DFT results

orthorhombic LiCuO in Cmcm, orthorhombic by SevenNet-l3i5 (machine-learned potential) => ΔE$_{f}$ -1.1 eV atom⁻¹ [experiment: LiCuO (I4/mmm): formation enthalpy -391.1 kJ/mol (powder, 298 K, HCl solution calorimetry at room temperature)]
TaNb2VO10 in Amm2 by optB88-vdW (remark: doubtful: it includes the strain energy of another functional's geometry) => ΔE$_{f}$ -2.7 eV atom⁻¹
tetragonal Cu$_{4}$TiS$_{4}$ in I$\bar{4}$2m, tetragonal by DFT-PBE (remark: doubtful: it includes the strain energy of another functional's geometry) => ΔE$_{f}$ -0.6 eV atom⁻¹
orthorhombic HfTiN in Pmn2$_{1}$, orthorhombic by DFT (r2SCAN) => ΔE$_{f}$ -1.4 eV atom⁻¹
tetragonal EuGa$_{2}$Al$_{2}$ in I4/mmm, tetragonal by SevenNet-0 (machine-learned potential) => ΔE$_{f}$ -0.4 eV atom⁻¹
tetragonal LiBiHf$_{2}$O$_{6}$ in P4/mmm, tetragonal by revPBE (remark: doubtful: it includes the strain energy of another functional's geometry) => ΔE$_{f}$ -2.5 eV atom⁻¹
spinel cadmium aluminum selenide by WC (remark: doubtful: it includes the strain energy of another functional's geometry) => ΔE$_{f}$ -0.8 eV atom⁻¹
monoclinic In$_{2}$GaAlAs$_{4}$ in Cm, monoclinic by DFT-PBE => ΔE$_{f}$ -0.3 eV atom⁻¹
rhombohedral MgZnSn$_{2}$O$_{6}$ in R3, rhombohedral by DFT-PBEsol => ΔE$_{f}$ -1.9 eV atom⁻¹
hexagonal B$_{2}$NSb in P$\bar{6}$m2, hexagonal by PET-MAD-S 1.6 (machine-learned potential) (remark: doubtful: it includes the strain energy of another functional's geometry) => ΔE$_{f}$ 1.6 eV atom⁻¹
Rb2TaNbO6 in Fm-3m by DFT-PBEsol => ΔE$_{f}$ -2.6 eV atom⁻¹
rhombohedral Co$_{3}$Cu$_{3}$Sn$_{2}$ in R$\bar{3}$m, rhombohedral by DFT (r2SCAN) (remark: doubtful: it includes the strain energy of another functional's geometry) => ΔE$_{f}$ 0.2 eV atom⁻¹
hexagonal MoReS$_{4}$ in P$\bar{6}$m2, hexagonal by PBE+D3(BJ) => ΔE$_{f}$ -0.7 eV atom⁻¹
TaWMo2 in P2/m by DFT-PBE => ΔE$_{f}$ -0.1 eV atom⁻¹
TiPbS2Se2 in P3m1 by r2SCAN+rVV10 (remark: doubtful: it includes the strain energy of another functional's geometry) => ΔE$_{f}$ -0.7 eV atom⁻¹
tetragonal SrSnP in P4/nmm, tetragonal by DFT-PBE => ΔE$_{f}$ -0.8 eV atom⁻¹